Computed values

Task: estimate the r2SCAN result for Mg5SSe4 in No. 71.
Answer: volume per atom 19.8 Å^3/atom

Task: estimate the optB86b-vdW result for MgBe2Se2S in Cc.
Answer: volume per atom 18.9 Å^3/atom

Task: estimate the LDA result for zinc telluride (ZnTe) (-1.6% uniaxial deformation along [111]).
Answer: volume per atom 27.5 Å^3/atom
In the lab, unstrained ZnTe (F-43m) shows a volume of 28.22 Å³/atom (diffraction).

Q: What does PET-OMat-S (machine-learned potential) give for Mg2BiAsP2 in No. 1?
A: The volume per atom is 25.1 Å^3/atom.

Task: estimate the r2SCAN result for gold gallium selenide (AuGaSe2) in No. 12.
Answer: volume per atom 23.7 Å^3/atom

Q: What does PBEsol give for chalcopyrite CuInS2 in I-42d?
A: The volume per atom is 20.8 Å^3/atom.
When it is measured, the volume is 21.20 Å³/atom (diffraction).

Q: What does PBEsol give for δ-Pd2Al3 in No. 164 (+1% biaxial strain parallel to (11-20))?
A: The volume per atom is 16.0 Å^3/atom.

Task: estimate the r²SCAN+D4 result for LiO2Cl in No. 63.
Answer: volume per atom 13.7 Å^3/atom
As measured, LiO2Cl (P42/ncm) has a volume of 14.35 Å³/atom (293 K, diffraction).

Task: estimate the r²SCAN+D3(BJ)-ATM result for indium tungsten oxide (In6WO12) in No. 148.
Answer: volume per atom 12.2 Å^3/atom
In the lab, it shows a volume of 12.19 Å³/atom (diffraction).

Q: What does LDA give for CuAl2-type AgIn2?
A: The volume per atom is 21.0 Å^3/atom.
Experiment gives it a volume of 22.17 Å³/atom (diffraction).

Q: What does PBEsol give for vanadium antimonide (VSb4) in No. 15?
A: The volume per atom is 25.7 Å^3/atom.

Q: What does PBEsol give for ruthenium germanide (RuGe2) in No. 12 (-0.5% uniaxial deformation along [100])?
A: The volume per atom is 15.3 Å^3/atom.

Task: estimate the PBEsol result for TiNbPd4 in Cmmm.
Answer: volume per atom 15.3 Å^3/atom

Q: What does PET-MAD-S 1.6 (machine-learned potential) give for W4Mo2C3Si3 in P3m1?
A: The volume per atom is 12.5 Å^3/atom.

Q: What does r2SCAN give for BaLaCoS4 in I4mm?
A: The volume per atom is 22.8 Å^3/atom.

Q: What does r2SCAN give for vanadium hydride (VH) in No. 66?
A: The volume per atom is 7.9 Å^3/atom.

Q: What does PBEsol give for Mo5Cu in P4/mmm?
A: The volume per atom is 14.7 Å^3/atom.

Task: estimate the PBEsol result for Cd5SSe4 in No. 139.
Answer: volume per atom 21.9 Å^3/atom

Task: estimate the PBEsol result for ZrTiAg in I4mm (-1% uniaxial strain along [100]).
Answer: volume per atom 18.5 Å^3/atom

Task: estimate the PBEsol result for intermetallic BaPdZn2 in No. 166.
Answer: volume per atom 23.3 Å^3/atom

Q: What does PET-OMAD-S (machine-learned potential) give for intermetallic BaCaLa2Cu in No. 123?
A: The volume per atom is 37.1 Å^3/atom.

Task: estimate the r2SCAN result for lead zinc selenide (Pb3ZnSe4) in No. 123.
Answer: volume per atom 27.4 Å^3/atom

Q: What does optB88-vdW give for HfGe2 in Cmcm (-3% biaxial strain in the (010) plane)?
A: The volume per atom is 18.0 Å^3/atom.
As measured, unstrained HfGe2 (Cmcm) has a volume of 18.03 Å³/atom (diffraction).

Task: estimate the HSE06 result for Nb4N5 in I4/m (+0.8% biaxial strain in the (001) plane).
Answer: volume per atom 11.2 Å^3/atom
Experimentally, unstrained Nb4N5 (I4/m) has a volume of 11.28 Å³/atom (diffraction).